Calculated properties

cubic double perovskite Sr₂NiWO₆, -2.4% biaxial strain in the (111) plane by DFT-LDA → calculated band gap 0.44 eV [expt.: Sr2NiWO6 (I4/m): optical gap 3.17 eV (from a Tauc plot for direct transitions, at room temperature, by diffuse reflectance, on a powder)]
SnO, ultrathin sheet, -1.2% biaxial strain in its plane by r²SCAN → strain energy Es 2.930 meV/atom, average in-plane stress (tensile positive) -1.130 N/m